First-principles data

Formula	Symmetry	Case	Functional	Remark	Result	experiment
InGaAl₂N₄	P4̄2m	-	LDA	-	mh* (harmonic average over directions) 0.498 m₀	-
V3W	Fm-3m	-	SOGGA	-	mean atomic volume 13.6 Å³ per atom	-
Nb₂AlN	R3̄m	-	SevenNet-0 (machine-learned potential)	doubtful: it relaxed to a cell whose proportions differ from the given one's by over 8%	c44 46.79 GPa; ν_VRH 0.397; longitudinal sound speed in the polycrystalline material 6.194 km/s; isotropic aggregate VS 2.560 km/s; Debye temperature ΘD from the average sound velocity 353.8 K	-
HgZn3Se2Te2	P3m1	-	PET-MAD-S 1.6 (machine-learned potential)	-	ΔEf -0.55 eV/atom	-
CoSnSi	F-43m	-	MACE-MPA-0 (machine-learned potential)	-	ΔEf -0.13 eV/atom	-
infinite-layer SrCuO2	P4/mmm	+0.8% biaxial strain in the (001) plane	r2SCAN	-	average DOS within approximately ±0.2 eV of the Fermi level 0.178 states/eV per atom; average Fermi velocity 6.818 10⁵ m/s; E_strained − E_unstrained 1.905 meV/atom; ⟨σ∥⟩ (tension positive) 2.849 GPa	-
Be4Se3O	P-43m	-	rMGGAC	-	calculated lowest direct bandgap 2.587 eV	-
MgZn₃Hg₂O₆	Pm	-	PBEsol	-	electron effective mass m* 0.26 m₀	-
monoclinic GaTe	C2/m	+4.5% uniaxial strain along [010], other dimensions held	r²SCAN+D3(BJ)	without LO-TO splitting	ω_max(Γ) 280 cm-1	unstrained GaTe (monoclinic layered, C2/m): highest zone-centre phonon 280 cm⁻¹ (300 K, Raman spectroscopy)
zircon-type ScVO4	I41/amd	-	HSE06	-	calculated lowest direct bandgap 4.163 eV	optical gap 3.49 eV (77 K, lowest band of the luminescence excitation spectrum)
Zr2S2SeTe	P3m1	+0.5% biaxial strain in the (0001) plane	HSE06+D3(BJ)	-	mean atomic volume 23.8 Å³ per atom	-
ordered In₀.₅Al₀.₅N	R3m	-1.5% biaxial strain in the (10-10) plane	GW (G0W0@PBE)	-	calculated lowest direct bandgap 1.804 eV	In0.5Al0.5N (alloy, wurtzite, P63mc): optical gap 2.56 eV (film, sputtered on sapphire, degenerate n-type 10^20-10^21 cm-3, Burstein-Moss shifted)
BaLaZn₂In₂	P3̄m1	-	r²SCAN+SOC	-	calculated Eg 0.00 eV	-
BeZn₄Se₅	R3m	-	PBEsol	without LO-TO splitting	ω_max(Γ) 522 cm-1	-
Ti₆Ga₂As	P6̄2m	-	PET-OMAD-S (machine-learned potential)	-	ΔEf -0.58 eV/atom	-
Sr₂CdAsSb	Cmc2₁	-	PBEsol	-	frequency of the lowest Γ-point optical mode (negative values denote imaginary frequencies) 49.89 cm-1	-
ordered PbSe₁.₅S₀.₅	Fmm2	-	RPA@r²SCAN	doubtful: it includes the strain energy of another functional's geometry	ΔEf -0.43 eV/atom	-
CsLiCu2Br4	I222	-1% uniaxial strain along [100]	MACE-MPA-0+D3(BJ) (machine-learned potential)	-	mean atomic volume 31.3 Å³ per atom	-
Fe₂AgAl₃	P4/mmm	-	N12	-	mean atomic volume 13.0 Å³ per atom	-
Mg₂AgAlS₄	I4̄2m	-	r2SCAN	-	G_Hill 21.44 GPa; Hill Young's modulus EH 57.93 GPa; c11 84.12 GPa; c12 56.68 GPa; c13 56.64 GPa	-
RhPtZnIn	Pmmm	-	MS0	-	average DOS within approximately ±0.2 eV of the Fermi level 0.273 states/eV per atom; average Fermi velocity 6.529 10⁵ m/s	-
B₂PSb	R3m	+0.5% uniaxial strain along [0001]	LDA	-	mean atomic volume 14.7 Å³ per atom	-
Fr₂WOCl₅	I4mm	at 8 GPa	PBEsol	-	frequency of the lowest Γ-point optical mode (negative values denote imaginary frequencies) 50.26 cm-1	-
TiIrPtAu	Pmmm	-	r2SCAN	-	frequency of the lowest Γ-point optical mode (negative values denote imaginary frequencies) 78.38 cm-1	-